Q: What does DFT (LDA) give for rhombohedral Cd3MgSeTe3 (No. 160)?
A: The volume is 31.8 Å³/atom.

Q: What does DFT-HSE06 give for trigonal RbMgAsCl6 (No. 149)?
A: The theoretical smallest direct gap is 4.557 eV.

Q: What does MS-PBEl give for hexagonal Ti6InBi (No. 187)?
A: The density of states within about 0.4 eV of the Fermi level is 1.219 states/eV per atom.

Q: What does r2SCAN+D3(BJ) give for monoclinic C2HgN2S2 (No. 12) (at 2 gigapascals) (remark: without LO-TO splitting)?
A: The highest zone-center phonon frequency is 2144 cm-1.
As measured, C2HgN2S2 (C2/m) at ambient pressure has a highest zone-centre phonon of 2112 cm⁻¹ (Raman spectroscopy).

Task: estimate the r2SCAN+rVV10 result for PdIn (Pm-3m) (-2% biaxial strain in the (111) plane).
Answer: volume 16.9 Å³/atom

Task: estimate the DFT-PBEsol result for LaCu3Al2 (P6/mmm).
Answer: bulk modulus 100 GPa

Q: What does DFT-HSE06 give for MgAuZn2Se4 (I-42m) (-1.2% biaxial strain in the (001) plane) (remark: without LO-TO splitting)?
A: The highest zone-center phonon frequency is 285 cm-1.

Q: What does DFT-PBEsol give for tetragonal LaNiSb2 (No. 129)?
A: The volume is 23.6 Å³/atom.

Task: estimate the DFT-PBEsol result for cubic magnesium dioxide (No. 205) ((001) biaxial strain, ε = -0.5%).
Answer: theoretical band gap 3.88 eV
In experiments on MgO2 (Pa-3), the optical gap is 4.41 eV (nanostructure, UV-Vis absorption).

Task: estimate the DFT-PBEsol result for tetragonal NiAg2 (No. 139).
Answer: elastic constant C44 73.75 GPa, Poisson's ratio (Hill average) 0.360, longitudinal speed of sound in a polycrystal 4.422 km/s, transverse speed of sound in a polycrystal 2.070 km/s and elastic Debye temperature 284.6 K

Q: What does DFT-PBEsol give for Ti2Mo2C3 (C2/m)?
A: The density of states within about 0.2 eV of the Fermi level is 0.367 states/eV per atom, the shear modulus (Hill average) is 163.3 GPa, the Young's modulus (Hill average) is 400.8 GPa, the Poisson's ratio (Hill average) is 0.227, the longitudinal speed of sound in a polycrystal is 8.168 km/s and the transverse speed of sound in a polycrystal is 4.855 km/s.

Q: What does DFT-PBEsol give for tetragonal Hf2Ru (No. 123)?
A: The lowest optical phonon at the zone centre (negative if imaginary) is 65.98 cm⁻¹.